According to OFR2, rutile ferrous fluoride (remark: in its own antiferromagnetic order) has a net magnetic moment of 0.00 μB per atom. Measurements on FeF2 (amorphous) find a saturation moment per atom of 1.3 μB (film, approximate; saturated at high field, below 21 K, magnetization).

According to HSE06, K2WO4 (C2/m) has a lattice constant a of 12.454 Å, a lattice constant b of 6.198 Å, a lattice constant c of 7.617 Å and a cell angle β of 116.29 degrees. When it is measured, a = 12.39, b = 6.105, c = 7.56 Å (crystal structure determination, on the paper's own axes).

At the evGW0 level, orthorhombic ZnSb (Pbca) (on the r2SCAN structure) shows a theoretical least direct gap of 0.92 eV.

According to revPBE, diamond (carbon) has a volume of 5.8 Å³ per atom. As measured, C (Fd-3m) has a volume of 5.67 Å³/atom (313 K, diffraction).

At the SCAN level, calcium zinc oxysulfide (CaZnOS) (No. 186) shows a theoretical band gap of 3.38 eV. In experiments on it, the optical gap is 4.5 eV (the peak of the host exciton's band, not its onset, at 10 K, by luminescence excitation spectroscopy, on a powder).

According to r2SCAN, NaSb (P21/c) has a volume of 29.8 Å³ per atom. Experiment gives it a volume of 29.80 Å³/atom (diffraction).

According to LDA, K2Si4O9 (P63/m) has a formation energy of -2.99 eV per atom. When K2Si4O9 (phase not stated) is measured, the formation enthalpy is -4315.8 kJ/mol (298 K).

According to r²SCAN+rVV10, L10 iron platinum has a cohesive energy of 5.86 eV per atom.

At the LAK level, Pd2ZrGa (Fm-3m) shows a formation energy of -0.64 eV per atom.

According to revPBE+D3, zinc-blende GaSb (F-43m) has a TO phonon at Γ of 227 cm⁻¹. Experimentally, it has a zone-centre TO phonon of 28.15 meV (polycrystal, 300 K, infrared reflectivity).

According to HSE06, RbPb2Br5 (I4/mcm) has a theoretical least direct gap of 4.18 eV. In the lab, RbPb2Br5 (I4/mcm) shows an optical gap of 3.36 eV (tetragonal (NH4)Pb2Br5 type, powder, 300 K, diffuse reflectance UV-Vis).

According to PBEsol, calcite-type FeBO3 (R-3c) (remark: the highest polar mode's) has a TO phonon at Γ of 1173 cm⁻¹.

At the r²SCAN+D3 level, BiMg2VO6 (Pnma) shows a theoretical band gap of 3.70 eV.

At the HSEsol level, delafossite cuprous aluminate (No. 166) shows a theoretical least direct gap of 3.91 eV.

According to r²SCAN0, 8H hexagonal perovskite LiBa4Ta3O12 has a volume of 13.7 Å³ per atom. Experimentally, it has a volume of 13.91 Å³/atom (diffraction).

According to rev-vdW-DF2, LuCoC2 (No. 38) has a lattice constant a of 3.416 Å, a lattice constant b of 4.461 Å and a lattice constant c of 5.924 Å. Experimentally, it has a = 3.421, b = 4.488, c = 5.989 Å (295 K, powder X-ray diffraction, on the paper's own axes).

At the vdW-DF3-opt2 level, ilmenite-type magnesium metasilicate shows a bulk modulus of 199 GPa. In experiments on it, the bulk modulus is 212 GPa (ilmenite, adiabatic).

At the r2SCAN level, Ti2InC (P63/mmc) shows an isotropic Young's modulus of 253 GPa, an elastic constant C11 of 305 GPa, an elastic constant C12 of 71.0 GPa, an elastic constant C13 of 56.9 GPa, an elastic constant C33 of 264 GPa and an elastic constant C44 of 92.8 GPa.

At the LAK level, L12 ErPt3 shows a formation energy of -1.08 eV per atom. Experimentally, it has a formation enthalpy of -370 kJ/mol (give or take 0.019, by direct synthesis calorimetry).

According to rev-vdW-DF2, Eu3In2P4 (No. 58) has a formation energy of -0.91 eV per atom.

At the optB88-vdW level, lutetia (Lu2O3) (No. 206) shows a theoretical least direct gap of 3.63 eV. Experimentally, it has a band gap of 5.8 eV (cubic).

At the vdW-DF-cx level, spinel CuRh2S4 (No. 227) shows a longitudinal speed of sound of 5.42 km/s, a transverse speed of sound of 2.41 km/s and a Debye temperature of 317 K.

According to BLYP, α-aluminium oxyhydroxide has a bulk modulus of 130 GPa. In the lab, it shows a bulk modulus of 145.3 GPa (ultrasonics by Haussühl).

According to SCAN, cubic perovskite BTO has a formation energy of -3.44 eV per atom. Experiment gives BaTiO3 (P4mm) a formation enthalpy of -1659.8 kJ/mol (298 K).

At the B3LYP level, PrLuSe3 (No. 63) shows a formation energy of -2.15 eV per atom.

At the BLYP level, Ti4O7 (P-1) shows a spin moment of Ti of 0.31 μB.

At the RPBE level, HgIn2Te4 (No. 121) shows a lattice constant a of 6.438 Å and a lattice constant c of 13.340 Å. Measurements on it find a = 6.186, c = 12.37 Å (defect stannite).

At the r²SCAN0 level, tolbachite (CuCl2) (C2/m) shows a spin moment of Cu of 0.70 μB. When it is measured, the ordered moment is 0.5 μB (monoclinic layered, for Cu, 2 K, neutron powder diffraction).

At the r²SCAN, corrected for spin-orbit coupling level, antifluorite Mg2Sn (Fm-3m) shows a formation energy of -0.26 eV per atom. When Mg2Sn (Fm-3m) is measured, the formation enthalpy is -80.6 kJ/mol.

At the MS2 level, RbBa2P5O15 (No. 7) shows a lattice constant a of 8.719 Å, a lattice constant b of 7.337 Å, a lattice constant c of 13.947 Å and a cell angle β of 128.56 degrees.

At the HSEsol level, NaYTe4O10 (No. 133) shows a volume of 16.4 Å³ per atom. In experiments on NaYTe4O10 (P42/nbc), the volume is 16.82 Å³/atom (298 K, diffraction).

At the PBE0 level, corundum-type Mg4Ta2O9 shows a theoretical band gap of 6.79 eV.